| Compound | Symmetry | System | lab value | Theory | Result |
|---|---|---|---|---|---|
| TiSnSi₂O₈ | Pmmm | - | - | rigid-ion Morse (force field) | V/N 10 A^3/atom |
| zirconium niobium carbide (ZrNbC₂) | R-3m | +0.75% uniaxial strain parallel to [0001] | - | DFT (PBE) | average lateral strain -0.175 % |
| PbGeSe₄ | Cmmm | - | - | DFT (r2SCAN) | density of states within about 0.2 eV of the Fermi energy 0.753 states/eV per atom |
| AgPO₃ | R-3c | - | AgPO3 (P21/c): volume 13.24 Å³/atom (293 K, diffraction) | DFT (PBEsol) | V/N 9 A^3/atom |
| SnGeSi₄ | P3m1 | +1.5% uniaxial strain parallel to [1-100] | - | GFN1-xTB (tight binding) | lowest zone-center optical phonon frequency (negative if imaginary) 42.69 cm^-1 |
| paratellurite (TeO₂) | - | - | - | WC | electron band mass 0.88 m_e |
| ordered Sn₀.₂₅Ge₀.₇₅S₀.₅Se₀.₅ | Pm | - | - | optB88-vdW | electron band mass 0.38 m_e |
| fluorite CaF₂ | - | shear strain of +6.75% between the [001] and [110] directions | unstrained CaF2 (Fm-3m): band gap 12.6 eV | GW (G₀W₀@PBE) | calculated E_gap 10.6 eV |